First-principles data

compound	symmetry	case	theory	remark	result	experiment
tetragonal MgTa2Zr	P4mm, No. 99	same cell size and shape as MgHf2Zr	sX-LDA	-	D(E) averaged from about 0.2 eV below to about 0.2 eV above E_F 1.038 states/eV per atom; average v_F 3.078 10⁵ m/s	-
orthorhombic tridymite (silica)	C222_1, No. 20	-2% strain applied along the [001] axis	LDA	-	theoretical minimum direct band gap 5.532 eV	unstrained SiO2 (P42/mnm): optical gap 8.75 eV (single crystal, 290 K, optical absorption threshold)
tetragonal LiCuInAlSe4	I-4, No. 82	-	rSCAN	-	CBM effective mass 0.19 m₀	-
InGaY2N4	R3m	+3.6% uniaxial strain along [11-20]	PBEsol	-	lowest optical phonon frequency at Γ (imaginary shown as negative) 34.21 cm⁻¹	-
orthorhombic Ba4BiAsO8	Cmmm, No. 65	-1.5% strain applied along the [100] axis	HSE06	-	theoretical energy band gap 2.8 eV	-
rhombohedral Ti2SiO	R3m, No. 160	-	r2SCAN+D3(BJ)	-	average volume per atom 12 A^3/atom	-
orthorhombic Ga2GeO5	Cmcm, No. 63	-	HSE06	-	theoretical energy band gap 4.6 eV	-
tetragonal Cu3In3SiSe8	P-4, No. 81	-	r2SCAN	-	E_f -0.5 eV per atom	-
hexagonal Li5Ni	P-62m, No. 189	same cell size and shape as Li5Pd	MACE-MPA-0 (machine-learned potential)	without LO-TO splitting	maximum zone-center phonon frequency (no LO-TO splitting) 376 cm⁻¹	-
RuPt3	Pm-3m	-	PBEsol	-	average volume per atom 15 A^3/atom	-
Ti4MoV3C4	R3m	-	PBEsol	-	average volume per atom 12 A^3/atom	-
chalcopyrite-type BeSiP2	-	-	PET-OMat-S (machine-learned potential)	-	average volume per atom 17 A^3/atom	-